DFT results

compound, symmetry, case, measured, theory, remark, cell volume per atom [Å³/atom]
Au3Tl2InO6, "C2/m, monoclinic", -, -, MACE-MPA-0 (machine-learned potential), -, 16.5
niobium disilicide, "Cmcm, orthorhombic", -, NbSi2 (P6222): volume = 14.60 Å³/atom (diffraction), DFT-LDA, -, 14.5
Y3Se2SF3, R32, -, -, r2SCAN meta-GGA, -, 17.8
WPt2Cu, "P4/mmm, tetragonal", "biaxial ε∥ = -0.75%, (100) plane", -, r2SCAN meta-GGA, -, 14.2
Ta5W, "P4/mmm, tetragonal", -, -, r2SCAN+rVV10, -, 17.5
MgLa2Y, "I-4m2, tetragonal", -, -, r2SCAN+SOC, -, 32.5
LuZrZnCd, "I4/mmm, tetragonal", -, -, GGA-PBEsol, -, 20.6
ordered SnSi1.5Ge0.5C2, "P3m1, trigonal", -, -, PET-MAD-S 1.6 (machine-learned potential), -, 14.5
RuRhGa2, "P4/mmm, tetragonal", -, -, DFT-LDA, -, 13.1
HfTiC, "Pmn21, orthorhombic", -, -, BEEF-vdW, -, 14.8
ScCuSe2, "Pnma, orthorhombic", -, -, r2SCAN meta-GGA, -, 20.8
Sc3TaO7, "C2221, orthorhombic", -, -, HSE06 hybrid DFT, -, 11.6
ordered Ba0.5Sr0.5ScTe3, "Cm, monoclinic", -, -, PET-OMat-S (machine-learned potential), -, 38.4
D019 WIr3, -, -, volume = 14.35 Å³/atom (diffraction), GGA-PBEsol, -, 14.3
YZrAl4, "F-43m, cubic", -, -, PET-MAD-S 1.6 (machine-learned potential), -, 18.6
TaWS2Te2, "P3m1, trigonal", -, -, rev-vdW-DF2, -, 22.9
InGa2Al3Sb6, "P3m1, trigonal", -, -, HSE06 hybrid DFT, -, 30.1
Zn3Si2GeP6, "C2, monoclinic", -, -, B3LYP, -, 20.1
Ga2BiSb, "P-4m2, tetragonal", -, -, PET-MAD-S 1.6 (machine-learned potential), -, 30.5
tantala, "C2/m, monoclinic", -, Ta2O5 (Pmmm): volume = 12.73 Å³/atom (diffraction), GGA-PBEsol, doubtful: a label or description may not fit the structure that was computed, 17.9
AuPO4, I-4, -, -, r2SCAN meta-GGA, -, 12.5
B3As2Sb, I-4m2, at 2.5 GPa, -, rMS-RPBEl, -, 15.1
AcSBr, "P4/nmm, tetragonal", -, -, GGA-PBEsol, -, 30.7
ordered Mg0.5Zn0.5S0.75Te0.25, "R3m, rhombohedral", -, -, DFT-LDA, -, 22.4
bismuth oxyselenide, "I4/mmm, tetragonal", +1.5% [001] uniaxial strain, unstrained Bi2O2Se (I4/mmm): volume = 18.49 Å³/atom (diffraction), TM, -, 18.5
Ca2WO5, C2, -, -, GGA-PBEsol, -, 14.8
TiNb3V2Bi2, "I4mm, tetragonal", -, -, HSE06 hybrid DFT, -, 18.1
LiClF6, "R-3, rhombohedral", -, -, PET-MAD-S 1.6 (machine-learned potential), doubtful: it relaxed to a cell whose proportions differ from the given one's by over 8%, 13.3
CuAg7Ge, "Imm2, orthorhombic", -, -, r2SCAN meta-GGA, -, 16.7
YHgO6I, "P312, trigonal", -, -, rVV10, -, 14.2
CdZn4Se5, R3m, -1.5% biaxial strain in the (0001) plane, -, r2SCAN+D3(BJ), -, 23.0
CsVTe2, "C2/c, monoclinic", -, -, r2SCAN meta-GGA, -, 41.5